DFT results

| compound | space group | case | theory | volume [Å³ per atom] | experimental value |
|---|---|---|---|---|---|
| tetragonal In$_{3}$Ga$_{2}$As$_{5}$ | P4/mmm | - | DFT (PBEsol) | 22.8 | - |
| monoclinic In$_{2}$AlGa$_{2}$P$_{4}$As | Cm | -2.4% strain applied along the [100] axis | DFT (PBEsol) | 22.3 | - |
| monoclinic Ba$_{3}$CaTe$_{2}$Se$_{2}$ | Pm | - | r2SCAN meta-GGA | 37.5 | - |
| InAl3P3As | Pmm2 | - | DFT-LDA | 21.7 | - |
| triclinic Ba$_{2}$SiGeTe$_{6}$ | P-1 | P-1 atomic arrangement with 0% mixed pairs | r2SCAN meta-GGA | 38.1 | - |
| monoclinic CoRuP$_{2}$ | P2$_{1}$/m | -0.5% strain applied along the [010] axis | MACE-MPA-0 (machine-learned potential) | 12.7 | - |
| tetragonal SnSe | I4/m | -0.8% equibiaxial strain in (001) | DFT (PBEsol) | 31.3 | unstrained SnSe (Fm-3m): volume 27.27 Å³/atom (diffraction) |
| monoclinic CsRbK$_{2}$Pt$_{2}$Te$_{4}$ | C2 | +1% equibiaxial strain in (010) | PET-OMat-S (machine-learned potential) | 36.7 | - |
| cubic SiF$_{4}$ | I-43m | - | vdW-DF3-opt2 | 15.2 | volume 15.83 Å³/atom (diffraction) |
| tetragonal TiW$_{2}$Al$_{5}$ | P4/mmm | - | TPSS | 15.1 | - |
| rhombohedral Ga$_{5}$N$_{2}$PSb$_{2}$ | R3m | - | r2SCAN meta-GGA | 19.6 | - |
| rhombohedral LiIrPb$_{2}$O$_{6}$ | R3 | - | DFT (PBEsol) | 12.5 | - |
| Heusler MnPd$_{2}$Sb | Fm-3m | - | PET-OMat-S (machine-learned potential) | 16.9 | volume 16.57 Å³/atom (diffraction) |
| triclinic C$_{7}$H$_{7}$NO$_{3}$S | P-1 | at p = 6 GPa | r2SCAN+D3(BJ) | 7.9 | C7H7NO3S (P-1) at ambient pressure: volume 10.10 Å³/atom (120 K, diffraction) |
| tetragonal Ag$_{9}$Cu | P4/m | -1.5% equibiaxial strain in (100) | DFT (PBEsol) | 16.0 | - |
| tetragonal SrPt$_{2}$AlGe | P4/nmm | - | DFT (PBEsol) | 19.3 | - |